Relaxed structures from a DFT study of Be on Mo's site in MoTe2 (P63/mmc)

They can include metastable forms and reference structures, such as a clean host or a free molecule. Learned potentials proposed many of the starting structures, and made any amorphous part.

A periodic cell (BeMo37Te76, charge -3, net moment 1 μB), relaxed in r2SCAN+rVV10 with forces of up to 0.11 eV/Å left:
114
Lattice="-12.3977 -9.2029 0 -14.1688 6.1353 0 -7.0844 0 -14.1809" pbc="T T T"
Te -28.266 -2.064 -12.46
Te -21.245 -1.979 -12.466
Te -17.705 -1.978 -12.476
Te -12.407 1.018 -12.474
Te -17.652 -8.194 -12.388
Te -26.53 -5.119 -12.427
Te -23.003 -5.098 -12.419
Te -19.466 -5.066 -12.394
Te -15.966 -5.146 -12.386
Te -14.174 -2.051 -12.415
Te -24.757 -2.027 -12.431
Te -10.636 -2.034 -12.439
Te -26.568 1.024 -12.438
Te -15.916 1.033 -12.444
Te -8.839 1.038 -12.397
Te -23.025 1.07 -12.43
Te -19.467 1.058 -12.417
Te -21.225 4.123 -12.439
Te -17.662 4.09 -12.439
Mo -15.819 -7.252 -10.632
Be -20.614 -6.45 -10.647
Mo -28.289 -4.082 -10.636
Mo -24.774 -4.072 -10.639
Mo -14.154 -4.106 -10.634
Mo -21.271 -3.945 -10.639
Mo -17.68 -3.923 -10.634
Mo -8.858 -1.083 -10.64
Mo -26.525 -1.024 -10.635
Mo -22.998 -0.97 -10.638
Mo -19.469 -1.002 -10.637
Mo -15.951 -0.994 -10.637
Mo -12.396 -0.989 -10.637
Mo -17.656 2.048 -10.636
Mo -14.147 2.026 -10.638
Mo -10.728 2.019 -10.642
Mo -24.819 2.059 -10.635
Mo -21.246 2.087 -10.637
Mo -19.421 5.06 -10.634
Te -17.646 -8.2 -8.868
Te -23.002 -5.1 -8.862
Te -19.468 -5.06 -8.877
Te -15.966 -5.145 -8.881
Te -14.174 -2.049 -8.856
Te -8.823 1.049 -8.898
Te -19.466 1.058 -8.856
Te -12.397 -5.112 -8.831
Te -28.261 -2.065 -8.809
Te -24.753 -2.03 -8.844
Te -21.244 -1.981 -8.812
Te -17.704 -1.975 -8.796
Te -10.633 -2.03 -8.836
Te -15.913 1.033 -8.83
Te -12.401 1.02 -8.804
Te -23.024 1.067 -8.844
Te -21.23 4.123 -8.835
Te -17.66 4.088 -8.831
Te -14.13 4.083 -8.848
Te -19.479 -7.159 -5.353
Te -15.94 -7.16 -5.358
Te -17.71 -4.091 -5.353
Te -8.854 -1.021 -5.352
Te -5.311 -1.022 -5.353
Te -10.621 2.048 -5.354
Te -12.396 -7.156 -5.335
Te -24.795 -4.088 -5.343
Te -21.256 -4.087 -5.35
Te -14.171 -4.092 -5.346
Te -10.627 -4.09 -5.341
Te -23.028 -1.023 -5.338
Te -19.484 -1.02 -5.342
Te -15.936 -1.022 -5.342
Te -12.397 -1.027 -5.343
Te -21.256 2.043 -5.342
Te -17.713 2.046 -5.342
Te -14.169 2.05 -5.341
Te -15.939 5.113 -5.342
Mo -19.481 -5.109 -3.554
Mo -12.395 1.025 -3.551
Mo -8.856 1.022 -3.553
Mo -5.307 1.022 -3.552
Mo -14.174 -8.18 -3.544
Mo -23.027 -5.111 -3.543
Mo -15.94 -5.115 -3.549
Mo -12.399 -5.108 -3.541
Mo -8.858 -5.115 -3.542
Mo -24.792 -2.049 -3.537
Mo -21.256 -2.044 -3.543
Mo -17.711 -2.046 -3.549
Mo -14.17 -2.049 -3.543
Mo -10.624 -2.045 -3.545
Mo -7.085 -2.045 -3.546
Mo -19.484 1.024 -3.543
Mo -15.94 1.024 -3.544
Mo -17.712 4.092 -3.545
Mo -14.166 4.094 -3.543
Te -17.71 -4.093 -1.75
Te -12.396 -1.019 -1.75
Te -8.852 -1.02 -1.75
Te -10.624 2.044 -1.751
Te -7.082 2.048 -1.757
Te -15.939 -7.157 -1.743
Te -12.398 -7.157 -1.742
Te -24.793 -4.088 -1.732
Te -21.251 -4.093 -1.749
Te -14.17 -4.093 -1.739
Te -10.628 -4.09 -1.739
Te -7.087 -4.091 -1.744
Te -23.026 -1.026 -1.73
Te -19.479 -1.023 -1.748
Te -15.941 -1.022 -1.748
Te -5.314 -1.021 -1.749
Te -17.711 2.048 -1.746
Te -14.165 2.046 -1.748
Te -15.94 5.118 -1.74

A periodic cell (BeMo17Te36, charge +2), relaxed in HSE06 with forces of up to 0.17 eV/Å left:
54
Lattice="10.6266 0 0 5.3133 9.2029 0 0 0 14.1809" pbc="T T T"
Te 5.25 0.975 1.607
Te 12.318 7.134 1.611
Te 8.911 7.202 1.645
Te 7.076 4.101 1.739
Te 5.315 7.135 1.741
Te 3.457 4.04 1.789
Te 1.715 0.983 1.908
Te 10.568 4.104 1.873
Te 8.853 1.021 2.064
Mo 3.696 1.964 3.549
Mo 6.789 2.026 3.489
Mo 5.26 5.073 3.502
Mo 8.766 5.285 3.522
Mo 14.005 7.935 3.49
Mo 7.186 8.017 3.526
Mo 10.667 8.212 3.536
Mo 12.413 5.288 3.552
Be 11.73 2.676 3.771
Te 8.921 1.061 4.858
Te 1.873 0.915 5.339
Te 3.514 4.077 5.296
Te 7.065 4.076 5.271
Te 10.593 4.22 5.317
Te 5.29 7.136 5.27
Te 8.912 7.19 5.391
Te 12.368 7.2 5.445
Te 5.324 0.986 5.451
Te 3.52 2.034 8.864
Te 7.069 2.033 8.867
Te 10.6 2.029 8.861
Te 5.293 5.102 8.864
Te 8.827 5.101 8.869
Te 12.378 5.099 8.859
Te 7.058 8.163 8.868
Te 10.606 8.172 8.88
Te 14.151 8.174 8.866
Mo 1.751 1.014 10.631
Mo 5.3 1.025 10.637
Mo 8.84 1.015 10.638
Mo 3.523 4.084 10.631
Mo 7.066 4.08 10.639
Mo 10.611 4.079 10.63
Mo 5.295 7.149 10.639
Mo 8.833 7.148 10.639
Mo 12.389 7.146 10.634
Te 3.516 2.037 12.401
Te 7.069 2.033 12.412
Te 10.605 2.033 12.405
Te 5.288 5.097 12.406
Te 8.836 5.096 12.405
Te 12.377 5.095 12.401
Te 7.061 8.17 12.407
Te 10.61 8.169 12.39
Te 14.147 8.172 12.409

A periodic cell (BeMo17Te36, charge +2), relaxed in HSE06 with forces of up to 0.28 eV/Å left:
54
Lattice="10.6266 0 0 5.3133 9.2029 0 0 0 14.1809" pbc="T T T"
Te 5.269 0.982 1.631
Te 12.339 7.161 1.641
Te 8.909 7.194 1.65
Te 3.504 4.072 1.79
Te 7.073 4.098 1.753
Te 10.575 4.134 1.842
Te 5.319 7.124 1.758
Te 1.749 0.969 1.866
Te 8.903 1.059 2.12
Mo 3.668 1.968 3.544
Mo 6.813 2.043 3.523
Mo 5.299 5.083 3.532
Mo 8.749 5.288 3.542
Mo 12.389 5.251 3.534
Mo 7.178 8.001 3.539
Mo 14.048 7.958 3.522
Mo 10.632 8.199 3.534
Be 11.696 2.664 3.652
Te 8.909 1.06 4.918
Te 1.786 0.932 5.254
Te 3.503 4.075 5.278
Te 7.07 4.089 5.311
Te 10.566 4.153 5.256
Te 5.309 7.122 5.306
Te 5.295 0.98 5.434
Te 8.914 7.194 5.422
Te 12.351 7.17 5.418
Te 3.519 2.035 8.862
Te 7.069 2.034 8.863
Te 10.601 2.031 8.861
Te 5.29 5.097 8.865
Te 8.829 5.1 8.868
Te 12.379 5.099 8.861
Te 7.059 8.166 8.866
Te 10.611 8.173 8.879
Te 14.154 8.173 8.861
Mo 1.751 1.016 10.632
Mo 5.299 1.027 10.636
Mo 8.839 1.017 10.633
Mo 3.522 4.081 10.634
Mo 7.065 4.078 10.638
Mo 10.611 4.079 10.631
Mo 5.295 7.148 10.635
Mo 8.835 7.149 10.636
Mo 12.393 7.147 10.635
Te 3.515 2.035 12.405
Te 7.071 2.032 12.411
Te 10.603 2.031 12.402
Te 5.287 5.097 12.406
Te 8.835 5.096 12.401
Te 12.376 5.096 12.405
Te 7.061 8.169 12.403
Te 10.612 8.171 12.39
Te 14.153 8.175 12.405

A periodic cell (BeMo17Te36, charge +1, net moment 1 μB), relaxed in HSE06 with forces of up to 0.13 eV/Å left:
54
Lattice="10.6266 0 0 5.3133 9.2029 0 0 0 14.1809" pbc="T T T"
Te 5.262 0.98 1.657
Te 7.073 4.099 1.742
Te 5.309 7.135 1.735
Te 12.33 7.146 1.667
Te 8.891 7.175 1.673
Te 1.749 0.969 1.85
Te 3.534 4.091 1.82
Te 10.575 4.115 1.836
Te 8.902 1.043 2.139
Mo 3.641 1.969 3.544
Mo 6.83 2.075 3.533
Mo 5.355 5.134 3.536
Mo 8.764 5.249 3.543
Mo 12.372 5.237 3.541
Mo 14.076 7.94 3.535
Mo 7.153 8.024 3.53
Mo 10.618 8.184 3.538
Be 11.759 2.712 3.601
Te 8.907 1.042 4.926
Te 1.767 0.958 5.247
Te 3.541 4.095 5.26
Te 7.071 4.095 5.332
Te 10.569 4.131 5.259
Te 5.311 7.135 5.332
Te 5.273 0.979 5.418
Te 8.883 7.187 5.399
Te 12.334 7.151 5.41
Te 3.517 2.034 8.861
Te 7.066 2.031 8.863
Te 10.601 2.03 8.863
Te 5.291 5.099 8.864
Te 8.832 5.099 8.864
Te 12.378 5.096 8.859
Te 7.059 8.169 8.865
Te 10.606 8.171 8.873
Te 14.148 8.17 8.86
Mo 1.752 1.017 10.633
Mo 5.296 1.023 10.634
Mo 8.838 1.014 10.633
Mo 3.523 4.08 10.632
Mo 7.068 4.079 10.634
Mo 10.611 4.08 10.631
Mo 8.835 7.149 10.634
Mo 12.387 7.145 10.632
Mo 5.295 7.151 10.634
Te 3.516 2.035 12.406
Te 7.066 2.031 12.407
Te 10.601 2.031 12.402
Te 5.29 5.098 12.403
Te 8.834 5.096 12.402
Te 12.377 5.095 12.404
Te 7.06 8.169 12.403
Te 10.608 8.168 12.393
Te 14.147 8.171 12.404

A periodic cell (BeMo17Te36), relaxed in HSE06:
54
Lattice="10.6266 0 0 5.3133 9.2029 0 0 0 14.1809" pbc="T T T"
Te 5.252 0.985 1.691
Te 5.314 7.149 1.749
Te 12.332 7.14 1.704
Te 8.875 7.174 1.664
Te 1.76 0.943 1.818
Te 3.545 4.096 1.821
Te 7.09 4.085 1.757
Te 10.557 4.143 1.804
Te 8.933 1.06 2.123
Mo 3.607 1.993 3.542
Mo 6.874 2.059 3.541
Be 11.661 2.658 3.544
Mo 5.375 5.144 3.542
Mo 12.379 5.196 3.541
Mo 8.741 5.286 3.545
Mo 7.165 7.989 3.539
Mo 14.095 7.981 3.542
Mo 10.584 8.171 3.542
Te 8.934 1.059 4.959
Te 1.762 0.942 5.267
Te 3.544 4.097 5.263
Te 7.089 4.084 5.328
Te 10.557 4.141 5.279
Te 5.315 7.149 5.332
Te 5.254 0.984 5.392
Te 12.333 7.139 5.379
Te 8.872 7.179 5.419
Te 3.519 2.036 8.858
Te 7.068 2.031 8.861
Te 10.605 2.034 8.861
Te 5.291 5.099 8.863
Te 8.834 5.1 8.862
Te 12.379 5.097 8.855
Te 7.061 8.169 8.862
Te 10.608 8.172 8.871
Te 14.15 8.173 8.859
Mo 1.756 1.016 10.633
Mo 5.296 1.024 10.634
Mo 8.841 1.016 10.632
Mo 3.522 4.08 10.632
Mo 7.07 4.08 10.633
Mo 10.613 4.084 10.632
Mo 8.836 7.149 10.632
Mo 12.389 7.145 10.631
Mo 5.296 7.151 10.632
Te 3.518 2.036 12.408
Te 7.069 2.031 12.406
Te 10.605 2.033 12.403
Te 5.291 5.098 12.402
Te 8.834 5.098 12.403
Te 12.379 5.098 12.407
Te 7.062 8.168 12.402
Te 10.61 8.168 12.394
Te 14.15 8.172 12.403

A periodic cell (BeMo17Te36), relaxed in HSE06:
54
Lattice="10.6266 0 0 5.3133 9.2029 0 0 0 14.1809" pbc="T T T"
Te 5.254 0.987 1.687
Te 12.335 7.136 1.695
Te 8.877 7.177 1.693
Te 1.761 0.958 1.805
Te 3.533 4.088 1.795
Te 7.08 4.095 1.765
Te 10.569 4.13 1.795
Te 5.315 7.142 1.758
Te 8.931 1.06 2.128
Mo 3.606 2.005 3.542
Mo 6.862 2.054 3.541
Be 11.653 2.652 3.543
Mo 5.328 5.119 3.542
Mo 8.796 5.247 3.543
Mo 12.391 5.19 3.542
Mo 14.076 7.976 3.543
Mo 7.16 8.058 3.54
Mo 10.608 8.179 3.542
Te 8.93 1.062 4.955
Te 1.764 0.957 5.28
Te 3.533 4.089 5.288
Te 7.08 4.093 5.319
Te 10.569 4.128 5.288
Te 5.316 7.141 5.326
Te 5.255 0.986 5.396
Te 12.335 7.135 5.389
Te 8.877 7.177 5.39
Te 3.52 2.037 8.859
Te 7.068 2.032 8.859
Te 10.605 2.033 8.861
Te 5.293 5.101 8.861
Te 8.835 5.1 8.861
Te 12.379 5.098 8.857
Te 7.061 8.169 8.861
Te 10.607 8.172 8.87
Te 14.15 8.173 8.858
Mo 1.755 1.016 10.632
Mo 5.296 1.023 10.634
Mo 8.839 1.015 10.632
Mo 3.524 4.082 10.632
Mo 7.069 4.079 10.632
Mo 10.612 4.083 10.632
Mo 8.835 7.148 10.632
Mo 12.388 7.145 10.631
Mo 5.296 7.151 10.632
Te 3.519 2.036 12.407
Te 7.069 2.031 12.407
Te 10.605 2.033 12.404
Te 5.294 5.1 12.403
Te 8.835 5.098 12.403
Te 12.38 5.098 12.406
Te 7.063 8.168 12.403
Te 10.609 8.168 12.395
Te 14.149 8.172 12.405

A periodic cell (BeMo17Te36, charge -1, net moment 1 μB), relaxed in HSE06:
54
Lattice="10.6266 0 0 5.3133 9.2029 0 0 0 14.1809" pbc="T T T"
Te 5.279 0.98 1.662
Te 8.882 7.179 1.734
Te 12.342 7.164 1.67
Te 1.741 0.972 1.804
Te 7.075 4.091 1.758
Te 10.577 4.111 1.791
Te 5.31 7.136 1.755
Te 3.505 4.073 1.864
Te 8.93 1.059 2.139
Mo 3.625 1.904 3.542
Mo 6.852 2.061 3.541
Be 11.755 2.717 3.541
Mo 5.358 5.133 3.542
Mo 8.797 5.204 3.542
Mo 12.315 5.259 3.541
Mo 14.078 7.964 3.543
Mo 7.122 8.074 3.542
Mo 10.661 8.213 3.542
Te 8.929 1.06 4.945
Te 3.504 4.073 5.22
Te 1.742 0.971 5.279
Te 7.076 4.091 5.325
Te 10.578 4.11 5.293
Te 5.31 7.135 5.33
Te 8.883 7.178 5.35
Te 5.28 0.979 5.421
Te 12.342 7.162 5.414
Te 3.518 2.034 8.856
Te 7.067 2.032 8.861
Te 10.604 2.033 8.861
Te 5.288 5.097 8.86
Te 8.833 5.1 8.858
Te 12.376 5.096 8.854
Te 7.06 8.166 8.857
Te 10.604 8.17 8.869
Te 14.151 8.172 8.859
Mo 1.755 1.013 10.632
Mo 5.294 1.022 10.634
Mo 8.84 1.015 10.632
Mo 3.52 4.079 10.632
Mo 7.068 4.081 10.633
Mo 10.609 4.085 10.633
Mo 5.296 7.148 10.632
Mo 8.833 7.146 10.632
Mo 12.386 7.144 10.63
Te 3.516 2.034 12.41
Te 7.069 2.032 12.406
Te 10.604 2.032 12.403
Te 5.288 5.097 12.405
Te 8.832 5.099 12.408
Te 12.377 5.098 12.409
Te 7.061 8.166 12.406
Te 10.606 8.166 12.396
Te 14.15 8.171 12.403

A periodic cell (BeMo17Te36, charge -2, net moment 2 μB), relaxed in HSE06 with forces of up to 0.14 eV/Å left:
54
Lattice="10.6266 0 0 5.3133 9.2029 0 0 0 14.1809" pbc="T T T"
Te 5.288 0.985 1.69
Te 8.87 7.181 1.706
Te 12.354 7.173 1.703
Te 1.745 0.984 1.803
Te 3.513 4.076 1.832
Te 7.089 4.069 1.798
Te 10.588 4.115 1.787
Te 5.299 7.154 1.783
Te 8.883 1.032 1.948
Mo 3.623 1.947 3.544
Mo 6.932 1.982 3.548
Be 11.728 2.698 3.528
Mo 5.321 5.117 3.544
Mo 8.823 5.238 3.54
Mo 12.352 5.233 3.54
Mo 7.146 8.081 3.544
Mo 10.622 8.194 3.544
Mo 14.069 8.067 3.551
Te 8.857 1.015 5.177
Te 1.74 0.987 5.278
Te 3.51 4.076 5.253
Te 7.092 4.074 5.288
Te 10.585 4.098 5.282
Te 5.303 7.15 5.309
Te 5.282 0.983 5.4
Te 8.871 7.175 5.379
Te 12.348 7.161 5.388
Te 12.375 5.097 8.849
Te 14.15 8.173 8.85
Te 3.518 2.034 8.85
Te 7.067 2.032 8.852
Te 10.606 2.035 8.86
Te 5.29 5.098 8.859
Te 8.835 5.099 8.852
Te 7.061 8.169 8.851
Te 10.604 8.17 8.866
Mo 1.76 1.011 10.63
Mo 5.295 1.025 10.632
Mo 8.836 1.012 10.629
Mo 3.518 4.077 10.63
Mo 7.072 4.077 10.63
Mo 10.61 4.091 10.632
Mo 8.83 7.144 10.63
Mo 12.39 7.144 10.628
Mo 5.295 7.153 10.63
Te 3.517 2.033 12.411
Te 7.069 2.03 12.409
Te 10.606 2.033 12.401
Te 5.29 5.097 12.401
Te 8.832 5.098 12.41
Te 12.378 5.1 12.41
Te 7.061 8.168 12.408
Te 10.606 8.166 12.394
Te 14.149 8.171 12.407

A periodic cell (BeMo17Te36, charge -3, net moment 1 μB), relaxed in HSE06 with forces of up to 0.11 eV/Å left:
54
Lattice="10.6266 0 0 5.3133 9.2029 0 0 0 14.1809" pbc="T T T"
Te 5.381 0.977 1.699
Te 12.427 7.173 1.708
Te 1.831 0.975 1.805
Te 8.927 1.013 1.815
Te 7.116 4.081 1.808
Te 10.65 4.099 1.796
Te 5.357 7.14 1.794
Te 8.926 7.165 1.752
Te 3.521 4.013 1.853
Mo 7.018 1.979 3.546
Be 9.53 2.723 3.543
Mo 5.337 5.092 3.55
Mo 14.142 8.081 3.547
Mo 3.675 1.865 3.554
Mo 8.885 5.198 3.55
Mo 12.395 5.253 3.551
Mo 7.187 8.115 3.55
Mo 10.697 8.204 3.55
Te 1.836 0.972 5.298
Te 8.943 1.018 5.266
Te 3.523 4.016 5.25
Te 7.116 4.08 5.289
Te 10.65 4.105 5.312
Te 5.355 7.141 5.304
Te 8.927 7.163 5.348
Te 5.39 0.976 5.401
Te 12.43 7.175 5.391
Te 3.562 2.029 8.854
Te 7.109 2.032 8.857
Te 10.649 2.034 8.878
Te 5.329 5.099 8.878
Te 8.874 5.1 8.857
Te 12.417 5.098 8.855
Te 7.104 8.169 8.851
Te 10.648 8.169 8.882
Te 14.19 8.174 8.857
Mo 1.814 1 10.64
Mo 5.338 1.031 10.644
Mo 8.866 1.006 10.642
Mo 3.549 4.069 10.642
Mo 7.12 4.072 10.642
Mo 10.649 4.103 10.642
Mo 8.862 7.141 10.64
Mo 12.437 7.139 10.641
Mo 5.338 7.165 10.642
Te 3.558 2.026 12.433
Te 7.111 2.031 12.429
Te 10.651 2.033 12.405
Te 5.33 5.097 12.405
Te 8.873 5.101 12.427
Te 12.418 5.097 12.426
Te 7.106 8.171 12.432
Te 10.647 8.165 12.402
Te 14.19 8.173 12.425

A periodic cell (BeMo17Te36, charge -4), relaxed in HSE06:
54
Lattice="10.6266 0 0 5.3133 9.2029 0 0 0 14.1809" pbc="T T T"
Te 5.36 0.982 1.697
Te 12.438 7.19 1.717
Te 1.796 0.981 1.827
Te 8.928 0.997 1.829
Te 7.126 4.082 1.801
Te 10.681 4.099 1.811
Te 5.361 7.112 1.771
Te 8.907 7.18 1.777
Te 3.521 4.025 1.858
Mo 7.003 1.979 3.541
Be 9.523 2.728 3.533
Mo 5.345 5.095 3.549
Mo 8.905 5.194 3.547
Mo 12.398 5.264 3.548
Mo 14.187 8.056 3.549
Mo 3.674 1.887 3.555
Mo 7.119 8.096 3.554
Mo 10.703 8.209 3.55
Te 8.954 1.006 5.236
Te 3.52 4.029 5.244
Te 1.823 0.969 5.307
Te 7.129 4.078 5.287
Te 10.679 4.102 5.293
Te 5.358 7.109 5.335
Te 8.912 7.175 5.323
Te 5.376 0.981 5.4
Te 12.441 7.19 5.381
Te 3.558 2.029 8.849
Te 12.416 5.097 8.847
Te 7.104 8.167 8.841
Te 7.11 2.031 8.853
Te 10.651 2.036 8.88
Te 5.331 5.098 8.879
Te 8.874 5.1 8.855
Te 10.644 8.17 8.886
Te 14.192 8.175 8.854
Mo 1.818 0.992 10.638
Mo 5.338 1.038 10.645
Mo 8.861 1.007 10.643
Mo 3.544 4.07 10.642
Mo 7.123 4.068 10.643
Mo 10.653 4.111 10.644
Mo 8.853 7.14 10.642
Mo 12.44 7.132 10.639
Mo 5.342 7.167 10.643
Te 3.554 2.026 12.438
Te 7.112 2.029 12.437
Te 10.654 2.033 12.402
Te 5.332 5.095 12.405
Te 8.873 5.101 12.432
Te 12.419 5.1 12.433
Te 7.107 8.173 12.441
Te 10.649 8.165 12.398
Te 14.189 8.173 12.425

A periodic cell (BeMo17Te36, charge -1, net moment 3 μB), relaxed in HSE06:
54
Lattice="10.6266 0 0 5.3133 9.2029 0 0 0 14.1809" pbc="T T T"
Te 5.283 0.986 1.695
Te 8.873 7.179 1.724
Te 12.354 7.165 1.698
Te 1.742 0.99 1.809
Te 3.519 4.077 1.801
Te 7.086 4.073 1.792
Te 10.596 4.111 1.796
Te 5.301 7.153 1.786
Te 8.839 1.012 1.908
Mo 3.621 1.986 3.545
Mo 6.933 1.991 3.54
Mo 5.302 5.101 3.542
Mo 8.823 5.217 3.54
Mo 12.397 5.219 3.542
Mo 7.137 8.1 3.545
Mo 14.063 8.068 3.542
Mo 10.635 8.193 3.542
Be 11.697 2.677 3.552
Te 8.842 1.014 5.171
Te 1.754 0.985 5.291
Te 3.519 4.079 5.284
Te 7.087 4.072 5.29
Te 10.595 4.109 5.287
Te 5.299 7.152 5.301
Te 5.287 0.985 5.39
Te 8.877 7.174 5.361
Te 12.355 7.165 5.386
Te 3.52 2.034 8.855
Te 7.066 2.032 8.855
Te 10.605 2.034 8.861
Te 5.292 5.1 8.862
Te 8.834 5.099 8.856
Te 12.377 5.098 8.854
Te 7.061 8.168 8.855
Te 10.605 8.171 8.868
Te 14.15 8.173 8.854
Mo 1.759 1.012 10.63
Mo 5.297 1.024 10.633
Mo 8.836 1.013 10.631
Mo 3.521 4.079 10.631
Mo 7.072 4.078 10.631
Mo 10.61 4.088 10.632
Mo 8.832 7.145 10.631
Mo 12.389 7.145 10.629
Mo 5.296 7.154 10.631
Te 3.517 2.034 12.408
Te 7.068 2.031 12.408
Te 10.606 2.033 12.4
Te 5.292 5.099 12.4
Te 8.833 5.099 12.407
Te 12.378 5.099 12.407
Te 7.062 8.168 12.406
Te 10.607 8.166 12.394
Te 14.149 8.171 12.406

A periodic cell (BeMo17Te36, charge +1, net moment 3 μB), relaxed in HSE06:
54
Lattice="10.6266 0 0 5.3133 9.2029 0 0 0 14.1809" pbc="T T T"
Te 5.279 0.979 1.646
Te 8.895 7.188 1.722
Te 12.342 7.157 1.652
Te 1.753 0.984 1.834
Te 3.52 4.077 1.804
Te 7.066 4.098 1.765
Te 10.59 4.112 1.824
Te 5.308 7.132 1.762
Te 8.893 1.043 2.146
Mo 3.651 1.967 3.542
Mo 6.812 2.055 3.54
Be 11.744 2.704 3.543
Mo 5.304 5.105 3.542
Mo 8.799 5.218 3.541
Mo 12.39 5.245 3.541
Mo 14.048 7.938 3.542
Mo 7.13 8.075 3.542
Mo 10.667 8.211 3.541
Te 8.892 1.045 4.936
Te 1.755 0.983 5.25
Te 3.52 4.077 5.279
Te 7.067 4.096 5.316
Te 10.59 4.11 5.258
Te 5.309 7.13 5.323
Te 5.28 0.978 5.436
Te 8.897 7.186 5.361
Te 12.342 7.155 5.431
Te 3.517 2.034 8.862
Te 7.068 2.032 8.861
Te 10.601 2.03 8.863
Te 5.29 5.098 8.864
Te 8.832 5.099 8.863
Te 12.377 5.096 8.861
Te 7.06 8.168 8.863
Te 10.607 8.172 8.873
Te 14.15 8.172 8.859
Mo 1.751 1.015 10.633
Mo 5.297 1.024 10.634
Mo 8.838 1.014 10.632
Mo 3.523 4.08 10.633
Mo 7.069 4.079 10.633
Mo 10.609 4.08 10.632
Mo 8.835 7.148 10.632
Mo 12.389 7.146 10.631
Mo 5.295 7.151 10.632
Te 3.516 2.034 12.404
Te 7.069 2.032 12.406
Te 10.6 2.03 12.402
Te 5.29 5.098 12.401
Te 8.833 5.098 12.402
Te 12.377 5.096 12.403
Te 7.06 8.167 12.402
Te 10.609 8.168 12.392
Te 14.149 8.172 12.403

A periodic cell (BeMo17Te36, charge +2), relaxed in DD-RSH-CAM with forces of up to 0.15 eV/Å left:
54
Lattice="10.6266 0 0 5.3133 9.2029 0 0 0 14.1809" pbc="T T T"
Te 5.274 0.971 1.608
Te 12.317 7.145 1.621
Te 8.9 7.197 1.63
Te 7.074 4.095 1.714
Te 5.319 7.132 1.72
Te 3.474 4.053 1.793
Te 1.717 0.974 1.907
Te 10.552 4.115 1.86
Te 8.889 1.037 2.062
Mo 3.685 1.948 3.525
Mo 6.822 2.054 3.494
Mo 5.304 5.093 3.498
Mo 8.73 5.271 3.523
Mo 12.384 5.28 3.543
Mo 7.167 7.99 3.529
Mo 14.049 7.951 3.489
Mo 10.639 8.205 3.532
Be 11.794 2.712 3.738
Te 8.921 1.065 4.898
Te 1.854 0.906 5.318
Te 3.516 4.083 5.267
Te 7.059 4.079 5.297
Te 10.581 4.204 5.302
Te 5.286 7.13 5.291
Te 5.302 0.986 5.44
Te 8.904 7.177 5.398
Te 12.358 7.2 5.427
Te 3.519 2.035 8.866
Te 7.066 2.033 8.868
Te 10.599 2.028 8.862
Te 5.289 5.097 8.86
Te 8.825 5.099 8.873
Te 12.376 5.097 8.861
Te 7.055 8.162 8.87
Te 10.605 8.174 8.879
Te 14.151 8.175 8.864
Mo 1.749 1.017 10.637
Mo 5.299 1.026 10.643
Mo 8.84 1.018 10.644
Mo 3.523 4.085 10.638
Mo 7.062 4.081 10.643
Mo 10.611 4.075 10.636
Mo 5.291 7.142 10.639
Mo 8.835 7.148 10.643
Mo 12.392 7.147 10.637
Te 3.513 2.037 12.413
Te 7.067 2.035 12.421
Te 10.603 2.03 12.415
Te 5.285 5.095 12.417
Te 8.833 5.093 12.412
Te 12.376 5.096 12.411
Te 7.056 8.168 12.409
Te 10.611 8.167 12.4
Te 14.15 8.169 12.414

A periodic cell (BeMo17Te36, charge +2), relaxed in DD-RSH-CAM with forces of up to 0.23 eV/Å left:
54
Lattice="10.6266 0 0 5.3133 9.2029 0 0 0 14.1809" pbc="T T T"
Te 5.268 0.979 1.623
Te 8.905 7.195 1.645
Te 12.336 7.16 1.628
Te 7.069 4.097 1.743
Te 3.498 4.066 1.792
Te 10.568 4.138 1.829
Te 5.315 7.135 1.752
Te 1.747 0.965 1.858
Te 8.893 1.05 2.099
Mo 3.673 1.957 3.545
Mo 6.816 2.043 3.521
Mo 5.301 5.092 3.529
Mo 8.747 5.287 3.534
Mo 12.388 5.266 3.534
Mo 7.182 8.003 3.539
Mo 14.039 7.956 3.522
Mo 10.633 8.195 3.533
Be 11.76 2.699 3.653
Te 8.903 1.055 4.926
Te 1.801 0.928 5.274
Te 3.504 4.073 5.276
Te 7.069 4.087 5.312
Te 10.566 4.159 5.266
Te 5.307 7.131 5.31
Te 5.3 0.976 5.441
Te 8.913 7.187 5.424
Te 12.349 7.171 5.432
Te 3.518 2.035 8.858
Te 7.067 2.033 8.86
Te 10.6 2.03 8.856
Te 5.289 5.097 8.861
Te 8.828 5.098 8.866
Te 12.379 5.097 8.857
Te 7.057 8.166 8.863
Te 10.608 8.172 8.877
Te 14.152 8.171 8.857
Mo 1.75 1.017 10.633
Mo 5.297 1.026 10.637
Mo 8.839 1.016 10.634
Mo 3.522 4.081 10.635
Mo 7.063 4.078 10.64
Mo 10.611 4.077 10.632
Mo 5.293 7.147 10.637
Mo 8.834 7.149 10.637
Mo 12.391 7.145 10.636
Te 3.514 2.035 12.411
Te 7.07 2.031 12.417
Te 10.601 2.03 12.409
Te 5.286 5.097 12.413
Te 8.834 5.095 12.407
Te 12.376 5.094 12.411
Te 7.059 8.169 12.408
Te 10.611 8.169 12.394
Te 14.15 8.174 12.411
